optB88-vdW predicts that RhPt (space group P4/mmm, #123) (-1.6% isotropic strain within the (110) plane) has a V/N of 14.8 A^3/atom.

DFT (PBEsol) gives a 2D sheet of HfPt3Se8 (both in-plane lattice constants changed by +2.4%) an ionization potential (IP) of 5.47 eV.

SevenNet-0+D3(BJ) (machine-learned potential) gives LaLuO3 (space group R-3c) a min. optical phonon freq. at Γ (imag. as negative) of -114.1 1/cm.

DFT (PBEsol) gives Pb4S3Se (space group R-3m, #166) (-4.5% biaxial (0001) strain at constant perpendicular cell length) an elastic strain energy of 47.17 meV per atom and an average in-plane stress (σxx + σyy)/2 (tensile > 0) of -6.991 GPa.

DFT (PBEsol) predicts that Fe2OSe (space group R-3m, #166) has an enthalpy of formation of -0.34 eV per atom.

DFT (PBEsol) gives Y2GaVO7 (space group Cm, #8) a shortest center-to-vertex distance in the V coordination polyhedron of 1.675 Å and a d_max from V to its first coordination shell of 1.742 Å.

DFT (PBEsol) predicts that Ba4Bi2PN (space group Amm2, #38) (remark: doubtful) has a DOS within ~0.2 eV of EF of 0.427 states/eV per atom.

DFT (PBEsol) gives InAlP2 (space group P-4m2, #115) a calculated VBM–CBM gap of 1.33 eV. As measured, In0.5Al0.5P (zincblende random alloy, F-43m) has a smallest direct gap of 2.6 eV (film, low-temperature optical absorption).

EAM (force field) gives Co2NiCu (space group Imm2, #44) (under +1.2% shear between [100] and [010]) an elastic strain energy of 0.284 meV per atom and a shear stress component of 0.673 GPa.

PET-OMat-S (machine-learned potential) gives WMoN2 (space group P63/mmc) a second-order elastic constant C44 of 221.2 GPa, an isotropic Poisson ratio (VRH) of 0.254, a polycrystalline longitudinal elastic wave velocity vl of 7.247 km s⁻¹, a polycrystalline shear wave velocity of 4.160 km s⁻¹ and a θD^el of 634.5 K.

non-SCC DFTB (tight binding) predicts that low cristobalite (SiO2) (at 1.5 GPa) (remark: without LO-TO splitting) has a highest optical phonon frequency at Γ of 1150 1/cm. Experimentally, SiO2 (P41212) at ambient pressure has a highest zone-centre phonon of 1196 cm⁻¹ (powder, infrared spectroscopy).

DFT (PBEsol) predicts that Ag3Au3Sn2 (space group Pm, #6) has an average Au-site bond length (first coordination sphere) of 2.960 Å.

DFT (PBE) gives CdZnO2 (space group P3m1, #156) a lattice parameter a of 3.433 Å, a cell length c of 5.682 Å, a crystallographic density Dx of 6.009 g/cm3 and a mean nearest-neighbor separation of 2.044 Å.

PET-MAD-S 1.6 (machine-learned potential) predicts that Nb2GeSn (space group P-6m2, #187) has a min. optical phonon freq. at Γ (imag. as negative) of -77.26 1/cm.

DFT (PBEsol) predicts that LaNiGa2 (space group Cmmm, #65) (at 9 GPa) has a DOS within ~0.2 eV of EF of 0.688 states/eV per atom.

PET-MAD-S 1.6 (machine-learned potential) predicts that PtNi3Si4 (space group Pmc21, #26) has a V/N of 12.8 A^3/atom.

MS2 gives WMo3SeTe7 (space group Pm, #6) a DOS within ~0.4 eV of EF of 0.282 states/eV per atom.

DFT-LDA predicts that Sc4InN5 (space group C2/m) has a min. optical phonon freq. at Γ (imag. as negative) of 133.6 1/cm.

DFT (PBEsol) predicts that Ta2N (space group I41/amd, #141) has an enthalpy of formation of -0.98 eV per atom. When Ta2N (phase not stated) is measured, the formation enthalpy is -65 kcal/mol (298 K).

DFT (PBEsol) predicts that Ge7S3Se4 (space group R3m, #160) (R3m ordering, 14% unlike pairs) has an enthalpy of formation of -0.26 eV per atom.

DFT (PBEsol) predicts that CaTiCd4Sb4 (space group P2/m, #10) (+2.4% axial strain in the [010] direction) has a net magnetization of 0.17 μB/atom.

DFT (PBEsol) gives Pb8S3Se5 (space group Pmmm) an enthalpy of formation of -0.53 eV per atom.

DFT (PBE) gives Na2TaBiO6 (space group P4/mmm) (remark: doubtful) a DOS within ~0.2 eV of EF of 0.145 states/eV per atom.

DFT (PBEsol) predicts that Ta2Mo4CN5 (space group P3m1, #156) has a DOS within ~0.4 eV of EF of 0.391 states/eV per atom.

SevenNet-0 (machine-learned potential) predicts that YBCO (YBa2Cu3O7) has an enthalpy of formation of -1.85 eV per atom. In experiments on YBa2Cu3O7 (Pmmm), the formation enthalpy is -2660 kJ/mol (solution calorimetry).

MACE-MPA-0 (machine-learned potential) gives YFe3 (space group R-3m, #166) (-1.6% isotropic strain within the (0001) plane) a V/N of 15.3 A^3/atom.

DFT (PBE) predicts that BaSrZr2O6 (space group P4/mmm, #123) (-2.4% isotropic strain within the (110) plane) (remark: doubtful) has an elastic strain energy of 17.44 meV per atom.

DFT (PBE) predicts that hexagonal WC (space group P-6m2) (+1% biaxial strain in the (0001) plane) has a DOS within ~0.2 eV of EF of 0.154 states/eV per atom, an avg. Fermi velocity vF of 5.033 10⁵ m/s, an elastic strain energy of 5.542 meV per atom and an average in-plane stress (σxx + σyy)/2 (tensile > 0) of 8.303 GPa.

r2SCAN meta-GGA predicts that GeSi3O8 (space group C2/m, #12) (remark: without LO-TO splitting) has a highest optical phonon frequency at Γ of 931 1/cm.

DFT (PBE) predicts that Fe3CoPt3Ni5 (space group Pmm2, #25) has a d_max from Fe to its first coordination shell of 2.698 Å.

DFT (PBE) predicts that rock-salt SiC (space group Fm-3m) (remark: doubtful: it includes the strain energy of another functional's geometry) has an enthalpy of formation of 0.50 eV per atom. In experiments on SiC (F-43m), the formation enthalpy is -0.379 eV per atom (give or take 0.033, at 298 K).

DFT (PBE) gives Pb3HfZr2O9 (space group P4/mmm, #123) (remark: doubtful) a mh* (harmonic average over directions) of 1.753 mₑ.